{"formula": "Mg2Er", "sg": "I41/amd", "xc": "MS-PBEl", "DOS near EF (about ±0.4 eV) [states/eV per atom]": 1.970, "spin polarization P close to the Fermi level [%]": -55.43, "max. atomic spin moment ms [Bohr magnetons]": 2.592, "expt.": "Mg2Er (P63/mmc): ordered moment 7.6 μB (for Er, 3.7 K, neutron powder diffraction)"}
{"formula": "Eu2O2S", "sg": "P-3m1", "xc": "BEEF-vdW", "DOS near EF (about ±0.4 eV) [states/eV per atom]": 1.736, "spin polarization P close to the Fermi level [%]": 99.57, "max. atomic spin moment ms [Bohr magnetons]": 6.119}
{"formula": "V2SnWS8", "sg": "Pmm2", "xc": "DFT (LDA)", "DOS near EF (about ±0.4 eV) [states/eV per atom]": 0.550, "spin polarization P close to the Fermi level [%]": 6.48, "max. atomic spin moment ms [Bohr magnetons]": 0.726}
{"formula": "Zr2Co3Al", "sg": "R-3m", "xc": "DFT-HSE06", "DOS near EF (about ±0.4 eV) [states/eV per atom]": 0.476}
{"formula": "Ag3Zn2", "sg": "C2/m", "xc": "DFT-r2SCAN", "DOS near EF (about ±0.4 eV) [states/eV per atom]": 0.249, "highest Γ-point phonon frequency of the simulation cell [cm^-1]": 182.9}
{"formula": "PtNiTe4", "sg": "P2/m", "xc": "rVV10", "DOS near EF (about ±0.4 eV) [states/eV per atom]": 0.526}
{"formula": "FeCo2In3Ga", "sg": "C2/m", "xc": "HISS", "DOS near EF (about ±0.4 eV) [states/eV per atom]": 0.259, "spin polarization P close to the Fermi level [%]": -1.81, "max. atomic spin moment ms [Bohr magnetons]": 2.974}
{"formula": "ScMn2Si2", "sg": "I4/mmm", "xc": "DFT-HSE06", "DOS near EF (about ±0.4 eV) [states/eV per atom]": 0.281, "spin polarization P close to the Fermi level [%]": -26.44, "max. atomic spin moment ms [Bohr magnetons]": 3.997}
{"formula": "BaNiSi", "sg": "P4/nmm", "xc": "DFT-PBEsol", "DOS near EF (about ±0.4 eV) [states/eV per atom]": 0.753}
{"formula": "Ca4Au4As3P", "sg": "Fmm2", "xc": "DFT-PBEsol", "DOS near EF (about ±0.4 eV) [states/eV per atom]": 0.266, "G_Hill [GPa]": 29.70, "Young's modulus (Voigt–Reuss–Hill average) [GPa]": 78.06, "highest Γ-point phonon frequency of the simulation cell [cm^-1]": 331.2, "mixing enthalpy with respect to P-6m2 CaAuAs and P-6m2 CaAuP [meV/atom]": -0.344, "ν_VRH": 0.314}
{"formula": "ScNi2In", "sg": "Immm", "xc": "DFT-r2SCAN", "remark": "doubtful: the average over energy may be far from the value at the Fermi level itself, and can even change the other way", "DOS near EF (about ±0.4 eV) [states/eV per atom]": 0.647}
{"formula": "Mn4Ni4BiSb3", "sg": "P-43m", "xc": "TM", "DOS near EF (about ±0.4 eV) [states/eV per atom]": 0.272, "max. atomic spin moment ms [Bohr magnetons]": 3.718}